Computed values

Calculations on zircon-type YAsO4 [I41/amd] with r2SCAN (remark: without LO-TO splitting) yield an ω_max(Γ) of 887 1/cm. Experiment gives it a highest zone-centre phonon of 888 cm⁻¹ (powder, Raman).
Calculations on tetragonal ZnI2 [I-42d, no. 122] (start: r²SCAN) with G0W0@r2SCAN yield a smallest direct quasiparticle gap from G0W0 on top of r2SCAN of 4.74 eV and a minimum direct gap minus fundamental gap from G0W0 on top of r2SCAN of 0.00 eV. As measured, ZnI2 (I41/acd) has a band gap of 4.75 eV.
Calculations on h-MgO [P63/mmc] with a calculation of effective masses (r2SCAN on HSE06's structure, without spin-orbit coupling) yield a hole effective mass in the lightest direction of 0.53 m_0, a largest principal effective mass of holes of 2.19 m_0, a splitting between the top two valence bands at the VBM of 0.84 eV, a minimum CB to CB+1 separation ΔE_min around the CBM of 5.00 eV and a smallest separation ΔE_min to the next band for near-edge hole states of 0.68 eV.
Calculations on LiMgCd [Cmcm] with r2SCAN yield a ρ of 4.09 g/cm3, a decomposition energy ΔEd (compound minus competing phases) of 8 meV/atom, a cohesion energy of 1.65 eV/atom and an electronic DOS g(EF) of 0.26 per eV per atom.
Calculations on tetragonal MnGeTe2 [I41/amd, no. 141] with r2SCAN+rVV10 yield an enthalpy of formation of -0.3 eV/atom.
With r2SCAN+rVV10, we obtain for Nb2CI2 [R-3m] a total magnetic moment per atom of 0.0 μB/atom.
With r2SCAN, we obtain for triclinic KCO2(NO3) [P1, no. 1] a ρ of 1.86 g/cm3, a decomposition energy ΔEd (compound minus competing phases) of 27 meV/atom and a cohesion energy of 4.58 eV/atom.
With PBEsol, we obtain for tetragonal PrPd5Zn2 [I4/mmm, no. 139] (remark: 4f moments left out) a total magnetic moment per atom of 0.0 μB/atom.
With r2SCAN+rVV10, we obtain for zinc blende ZnSe [F-43m, no. 216] a ρ of 5.34 g/cm3, a decomposition energy ΔEd (compound minus competing phases) of -494 meV/atom and a cohesion energy of 3.02 eV/atom. When it is measured, the density is 5.28 g/cm³ (sphalerite) and the cohesive energy is 2.58 eV per atom (printed per chemical bond, four bonds per atom pair).
Calculations on Li4PdH4 [I4/mmm] with r2SCAN yield a minimum over directions of the r2SCAN phonon-limited resistivity ρ at 300 K of 13.41 uOhm cm, a r2SCAN electrical resistivity anisotropy ratio (max/min) of 456.36, a phonon-limited resistivity at 77 K from the Ziman formula (r2SCAN) of 1.31 uOhm cm, a temperature coefficient of resistivity (TCR) due to electron-phonon scattering at 300 K of 0.599 % per K, a Drude relaxation time at 300 K (r2SCAN) of 51.0 fs and a plasma energy ħω_p (r2SCAN) of 2.18 eV.
Calculations on tetragonal Li9Zn2P2F7 [P4/nmm, no. 129] with r2SCAN yield an atomic volume of 10 Å³/atom.
With DD-r2SCANH with spin-orbit coupling, we obtain for rhombohedral CsGeI3 [R3m, no. 160] a calculated bandgap energy of 1.2 eV. Experiment gives it a band gap of 1.74 eV (300 K, band-edge photoluminescence peak).